First-principles data

DFT (LDA) predicts that cubic ScN has a shear modulus (Hill average) of 171.5 GPa, a Young's modulus (Hill average) of 408.1 GPa, an elastic constant C11 of 442.5 GPa, an elastic constant C12 of 107.8 GPa, an elastic constant C44 of 174.3 GPa and a Poisson's ratio (Hill average) of 0.190.
SevenNet-0 (machine-learned potential) predicts that CuZnO$_2$ in No. 46 has a shear modulus (Hill average) of 23.37 GPa, a Young's modulus (Hill average) of 66.18 GPa, a highest zone-centre vibration of the computed cell of 491.0 cm⁻¹ and an energy relative to the P-4m2 order of -4.800 meV/atom.
PET-OMat-S (machine-learned potential) gives Cd$_5$SeTe$_4$ in No. 160 a shear modulus (Hill average) of 13.52 GPa, a Young's modulus (Hill average) of 36.05 GPa, an elastic constant C11 of 57.77 GPa, an elastic constant C12 of 26.88 GPa, an elastic constant C13 of 23.21 GPa and an elastic constant C33 of 62.33 GPa.
PET-MAD-S 1.6 (machine-learned potential) gives GaAl2As3 in I-4m2 (on the lattice of GaAl2P3) a shear modulus (Hill average) of 41.25 GPa, a Young's modulus (Hill average) of 110.1 GPa, an elastic constant C11 of 176.4 GPa, an elastic constant C12 of 61.45 GPa, an elastic constant C13 of 93.60 GPa and an elastic constant C33 of 144.4 GPa.
PET-OMat-S (machine-learned potential) predicts that AgCu$_3$Al in No. 160 has a shear modulus (Hill average) of 35.42 GPa, a Young's modulus (Hill average) of 96.55 GPa, an elastic constant C11 of 170.8 GPa, an elastic constant C12 of 97.88 GPa, an elastic constant C13 of 80.49 GPa and an elastic constant C33 of 198.3 GPa.
revPBE+D3 gives In$_3$GaSb$_4$ in No. 215 (remark: doubtful) a shear modulus (Hill average) of 14.74 GPa, a Young's modulus (Hill average) of 39.85 GPa, an elastic constant C11 of 60.06 GPa, an elastic constant C12 of 37.28 GPa, an elastic constant C44 of 17.52 GPa and a Poisson's ratio (Hill average) of 0.352.
PET-OMat-S (machine-learned potential) predicts that HfZr$_2$N$_3$ in No. 71 has a shear modulus (Hill average) of 131.2 GPa, a Young's modulus (Hill average) of 333.2 GPa, a Poisson's ratio (Hill average) of 0.270, a longitudinal speed of sound in a polycrystal of 6.686 km/s, a transverse speed of sound in a polycrystal of 3.754 km/s and an elastic Debye temperature of 543.5 K.
DFT (PBEsol) predicts that chalcopyrite LiInSe2 in I-42d has a shear modulus (Hill average) of 12.54 GPa, a Young's modulus (Hill average) of 33.22 GPa, an elastic constant C11 of 39.16 GPa, an elastic constant C12 of 23.81 GPa and an elastic constant C13 of 28.13 GPa.
DFT (PBEsol) gives B$_3$AlP$_2$As$_2$ in No. 8 (remark: doubtful) a shear modulus (Hill average) of 78.44 GPa, a Young's modulus (Hill average) of 192.8 GPa, a Poisson's ratio (Hill average) of 0.229, a Vickers hardness (empirical estimate) of 11.85 GPa, a longitudinal speed of sound in a polycrystal of 7.600 km/s and a transverse speed of sound in a polycrystal of 4.506 km/s.
PET-OMat-S (machine-learned potential) predicts that NiCu2Al in Cmmm has a shear modulus (Hill average) of 41.33 GPa, a Young's modulus (Hill average) of 113.0 GPa, a Poisson's ratio (Hill average) of 0.368, a longitudinal speed of sound in a polycrystal of 5.206 km/s, a transverse speed of sound in a polycrystal of 2.382 km/s and an elastic Debye temperature of 347.9 K.
SevenNet-l3i5 (machine-learned potential) predicts that Fe$_3$Co$_{10}$Pt in No. 156 has a shear modulus (Hill average) of 106.0 GPa, a Young's modulus (Hill average) of 223.0 GPa, an elastic constant C11 of 192.4 GPa, an elastic constant C12 of 9.25 GPa, an elastic constant C13 of 2.20 GPa and an elastic constant C33 of 362.9 GPa.
DFT (r2SCAN) predicts that B3 BeSe has a shear modulus (Hill average) of 56.35 GPa, a Young's modulus (Hill average) of 137.0 GPa, an elastic constant C11 of 134.5 GPa, an elastic constant C12 of 53.09 GPa and an elastic constant C44 of 70.07 GPa.
MACE-MPA-0 (machine-learned potential) gives MgCd$_6$O$_7$ in No. 12 a shear modulus (Hill average) of 46.52 GPa, a Young's modulus (Hill average) of 124.0 GPa, a Poisson's ratio (Hill average) of 0.332, a longitudinal speed of sound in a polycrystal of 5.014 km/s, a transverse speed of sound in a polycrystal of 2.513 km/s and an elastic Debye temperature of 356.4 K.
MACE-MPA-0 (machine-learned potential) gives LiGa$_3$ in No. 221 a shear modulus (Hill average) of 14.95 GPa, a Young's modulus (Hill average) of 40.06 GPa, an elastic constant C11 of 62.66 GPa, an elastic constant C12 of 31.13 GPa, an elastic constant C44 of 14.43 GPa and a Poisson's ratio (Hill average) of 0.340.
GFN1-xTB (tight binding) gives Bi$_3$TeSe$_2$ in No. 164 a shear modulus (Hill average) of 19.93 GPa, a Young's modulus (Hill average) of 53.41 GPa, an elastic constant C11 of 86.06 GPa, an elastic constant C12 of 39.16 GPa, an elastic constant C13 of 46.49 GPa and an elastic constant C33 of 66.74 GPa.
PET-MAD-S 1.6 (machine-learned potential) predicts that Ta$_2$VN$_3$ in No. 187 has a shear modulus (Hill average) of 235.2 GPa, a Young's modulus (Hill average) of 558.8 GPa, an elastic constant C11 of 593.7 GPa, an elastic constant C12 of 154.0 GPa, an elastic constant C13 of 107.2 GPa and an elastic constant C33 of 769.6 GPa.
MACE-MPA-0 (machine-learned potential) predicts that ZrHf$_3$Si$_4$ in No. 7 has a shear modulus (Hill average) of 104.4 GPa, a Young's modulus (Hill average) of 256.7 GPa, a highest zone-centre vibration of the computed cell of 369.1 cm⁻¹, an energy relative to the Cmc21 order with 40% unlike pairs of -0.283 meV/atom, a Poisson's ratio (Hill average) of 0.229 and a longitudinal speed of sound in a polycrystal of 5.765 km/s.
MACE-MPA-0+D3(BJ) (machine-learned potential) gives In$_4$P$_2$AsSb in No. 160 (remark: doubtful: the cell is unstable against strain in DFT) a shear modulus (Hill average) of 19.91 GPa, a Young's modulus (Hill average) of 53.63 GPa, an elastic constant C11 of 92.65 GPa, an elastic constant C12 of 44.59 GPa, an elastic constant C13 of 38.74 GPa and an elastic constant C33 of 94.43 GPa.
MACE-MPA-0 (machine-learned potential) predicts that Sb$_3$Al$_4$P$_4$As$_3$ in No. 160 has a shear modulus (Hill average) of 16.45 GPa, a Young's modulus (Hill average) of 43.78 GPa, a Poisson's ratio (Hill average) of 0.331, a longitudinal speed of sound in a polycrystal of 4.154 km/s, a transverse speed of sound in a polycrystal of 2.090 km/s and an elastic Debye temperature of 235.9 K.
rev-vdW-DF2 gives H$_2$NiO$_2$ in No. 164 a shear modulus (Hill average) of 41.29 GPa, a Young's modulus (Hill average) of 102.4 GPa, an elastic constant C11 of 172.7 GPa, an elastic constant C12 of 70.80 GPa, an elastic constant C13 of 28.89 GPa and an elastic constant C33 of 68.11 GPa.
DFT (PBE) predicts that GaBAs$_2$ in No. 115 (constrained to the AlBAs$_2$ lattice) has a shear modulus (Hill average) of 64.04 GPa, a Young's modulus (Hill average) of 153.8 GPa, an elastic constant C11 of 178.3 GPa, an elastic constant C12 of 23.22 GPa and an elastic constant C13 of 50.21 GPa.
EAM (force field) predicts that FeCoPd in Pmm2 has a shear modulus (Hill average) of 50.39 GPa and a Young's modulus (Hill average) of 137.6 GPa.
DFT (PBE) predicts that wurtzite GaP has a shear modulus (Hill average) of 50.54 GPa, a Young's modulus (Hill average) of 124.0 GPa, an elastic constant C11 of 149.3 GPa, an elastic constant C12 of 45.85 GPa and an elastic constant C13 of 29.46 GPa. Experimentally, GaP (F-43m) has a shear modulus of 56.5 GPa and a Young's modulus of 140 GPa.
DFT (PBEsol) predicts that HgS$_2$ in No. 205 (remark: doubtful: the cell is unstable against strain in DFT) has a shear modulus (Hill average) of 16.14 GPa, a Young's modulus (Hill average) of 45.42 GPa, an elastic constant C11 of 93.98 GPa, an elastic constant C12 of 75.19 GPa, an elastic constant C44 of 23.19 GPa and a Poisson's ratio (Hill average) of 0.407.
DFT (r2SCAN) gives double perovskite Cs2InBiBr6 in Fm-3m a shear modulus (Hill average) of 7.13 GPa, a Young's modulus (Hill average) of 18.66 GPa, an elastic constant C11 of 40.10 GPa, an elastic constant C12 of 4.34 GPa and an elastic constant C44 of 3.42 GPa.
PBE+D3(BJ) gives PtS$_2$ in No. 164 a shear modulus (Hill average) of 50.38 GPa, a Young's modulus (Hill average) of 119.4 GPa, an elastic constant C11 of 230.4 GPa, an elastic constant C12 of 64.73 GPa, an elastic constant C13 of 32.96 GPa and an elastic constant C33 of 42.27 GPa.
MACE-MPA-0 (machine-learned potential) predicts that CsCl-type SiRu has a shear modulus (Hill average) of 119.2 GPa, a Young's modulus (Hill average) of 316.7 GPa, an elastic constant C11 of 548.8 GPa, an elastic constant C12 of 188.2 GPa, an elastic constant C44 of 89.78 GPa and a Poisson's ratio (Hill average) of 0.329.
DFT (r2SCAN) predicts that fluorite CdF$_2$ in No. 225 has a shear modulus (Hill average) of 35.12 GPa, a Young's modulus (Hill average) of 95.61 GPa, an elastic constant C11 of 190.6 GPa, an elastic constant C12 of 76.66 GPa and an elastic constant C44 of 25.13 GPa. When CdF2 (Fm-3m) is measured, the shear modulus is 33.01 GPa (fluorite, 295 K, Hill average of single-crystal constants, ultrasonic pulse), the C11 is 186 GPa (fluorite, single crystal, 300 K, ultrasonic), the C12 is 66.2 GPa (fluorite, single crystal, 295 K) and the C44 is 21.75 GPa.
SevenNet-0 (machine-learned potential) predicts that PtCoPd in No. 156 has a shear modulus (Hill average) of 65.83 GPa, a Young's modulus (Hill average) of 174.2 GPa, an elastic constant C11 of 311.0 GPa, an elastic constant C12 of 138.7 GPa, an elastic constant C13 of 77.12 GPa and an elastic constant C33 of 279.6 GPa.
PET-MAD-S 1.6 (machine-learned potential) gives Al$_4$Sb$_3$As in No. 156 a shear modulus (Hill average) of 29.70 GPa, a Young's modulus (Hill average) of 75.52 GPa, an elastic constant C11 of 97.09 GPa, an elastic constant C12 of 37.72 GPa, an elastic constant C13 of 27.40 GPa and an elastic constant C33 of 116.8 GPa.
revPBE gives wurtzite GaBi a shear modulus (Hill average) of 19.11 GPa, a Young's modulus (Hill average) of 48.20 GPa, an elastic constant C11 of 61.80 GPa, an elastic constant C12 of 23.21 GPa, an elastic constant C13 of 15.86 GPa and an elastic constant C33 of 68.93 GPa.
Stillinger-Weber (force field) predicts that HgCdSTe in P3m1 has a shear modulus (Hill average) of 20.66 GPa, a Young's modulus (Hill average) of 54.63 GPa, an elastic constant C11 of 78.81 GPa, an elastic constant C12 of 39.49 GPa, an elastic constant C13 of 34.37 GPa and an elastic constant C33 of 85.64 GPa.